Calculated properties

When tetragonal ordered Sr0.5Ca0.5ZrO3 (P4/mmm, #123) is calculated with MACE-MPA-0+D3(BJ) (machine-learned potential), the volume is 14.4 Å³ per atom. When tetragonal vanadium iron nickel boride VFeNiB (I-4, #82) is calculated with DFT-PBE, the volume is 10.0 Å³ per atom. When SiGe2C (P-4m2) is calculated with optB88-vdW, the volume is 17.1 Å³ per atom. We ran DFT-PBE on cubic gold cobalt gallium sulfide AuCo4GaS8 (F-43m, #216) (at a pressure of 2 GPa) and found that its volume is 16.0 Å³ per atom. We ran DFT-PBEsol on CsK2 (P63/mmc) (-2% biaxial strain in the (0001) plane) and found that its volume is 68.6 Å³ per atom. We ran MACE-MPA-0 (machine-learned potential) on Ta2AuMg (Pmmm) and found that its volume is 17.8 Å³ per atom. When tetragonal strontium silicide Sr5Si3 (I4/mcm, #140) ((001)-plane biaxial strain: +1%) is calculated with DFT-PBEsol, the volume is 31.4 Å³ per atom. Measurements on unstrained Sr5Si3 (I4/mcm) find a volume of 32.17 Å³/atom (298 K, diffraction). We ran DFT-PBE on orthorhombic tin tungsten sulfide SnWS4 (Imma, #74) ((001)-plane biaxial strain: +0.5%) and found that its volume is 24.0 Å³ per atom. When orthorhombic Al3As2Sb (Imm2, #44) is calculated with PET-OMat-S (machine-learned potential), the volume is 25.6 Å³ per atom. When tetragonal LuNi2B2C (I4/mmm, #139) ((110)-plane biaxial strain: -0.5%) is calculated with DFT-r2SCAN, the volume is 10.4 Å³ per atom. When monoclinic Al3PAs2 (Cm, #8) is calculated with DFT-PBE, the volume is 22.6 Å³ per atom. We ran DFT (LDA) on hexagonal ordered W0.5Mo0.5STe (P-6m2, #187) ((10-10)-plane biaxial strain: +0.8%) and found that its volume is 20.3 Å³ per atom.